{"compound": "CSe₂", "space_group": "P4₂/mnm, no. 136", "system": "P = 4 GPa", "method": "HSE06+D3", "V/N [A^3/atom]": 23.5}
{"compound": "AuRhGeS₄", "space_group": "Imma, no. 74", "system": "-1.5% (100) biaxial strain", "method": "DFT-r2SCAN", "V/N [A^3/atom]": 18.2}
{"compound": "CuAu-type NbIr", "system": "uniaxially strained by -2% along [001]", "method": "SCAN", "V/N [A^3/atom]": 15.4, "measured": "unstrained NbIr (P4/mmm): volume = 15.68 Å³/atom (diffraction)"}
{"compound": "CrWMo₂C₂N₂", "space_group": "P-3m1, no. 164", "method": "DFT-PBEsol", "V/N [A^3/atom]": 9.5}
{"compound": "copper aluminum telluride (CuAlTe₂)", "space_group": "R3m, no. 160", "method": "optB88-vdW", "V/N [A^3/atom]": 28.2}
{"compound": "Ag₂HfTeO₆", "space_group": "Fm-3m, no. 225", "method": "PET-OMat-S+D3(BJ) (machine-learned potential)", "V/N [A^3/atom]": 12.6}
{"compound": "hafnium oxide (HfO₃)", "space_group": "Cmcm, no. 63", "system": "-0.5% (010) biaxial strain", "method": "rev-vdW-DF2", "V/N [A^3/atom]": 11.7}
{"compound": "TaNbCo3Al3", "space_group": "P4mm", "system": "-1% biaxial strain in the (001) plane", "method": "MS-B86bl", "V/N [A^3/atom]": 13.7}
{"compound": "Mn₂Ir₂Co₂GaSi", "space_group": "P-4m2, no. 115", "system": "+0.75% (001) biaxial strain", "method": "DFT-PBEsol", "V/N [A^3/atom]": 12.4}
{"compound": "thallium manganese tin telluride (Tl₂MnSnTe₄)", "space_group": "I-42m, no. 121", "system": "+2% (001) biaxial strain", "method": "DFT-PBEsol", "V/N [A^3/atom]": 30.9, "measured": "unstrained Tl2MnSnTe4 (I-42m): volume = 31.72 Å³/atom (175 K, diffraction)"}
{"compound": "yttrium indium sulfide (Y₃InS₆)", "space_group": "Cmc2₁, no. 36", "system": "uniaxially strained by -1.5% along [100]", "method": "DFT-PBEsol", "V/N [A^3/atom]": 22.6}
{"compound": "MgZn₄Se₂Te₃", "space_group": "R3m, no. 160", "system": "uniaxially strained by +2% along [11-20]", "method": "DFT-r2SCAN", "V/N [A^3/atom]": 27.3}
{"compound": "Y2ScGaN4", "space_group": "Pmmm", "method": "DFT-PBEsol", "V/N [A^3/atom]": 12.6}
{"compound": "MgMnTeO₆", "space_group": "P312, no. 149", "method": "DFT-PBEsol", "remark": "not the ground state", "V/N [A^3/atom]": 10.8}
{"compound": "Ti₃AlC₂ MAX phase", "method": "HSE03", "V/N [A^3/atom]": 12.5}
{"compound": "Ti-Co-Ni compound Ti₄CoNi₃", "space_group": "P-1, no. 2", "system": "P-1 ordering, 50% unlike pairs", "method": "PET-OMat-S (machine-learned potential)", "V/N [A^3/atom]": 13.6}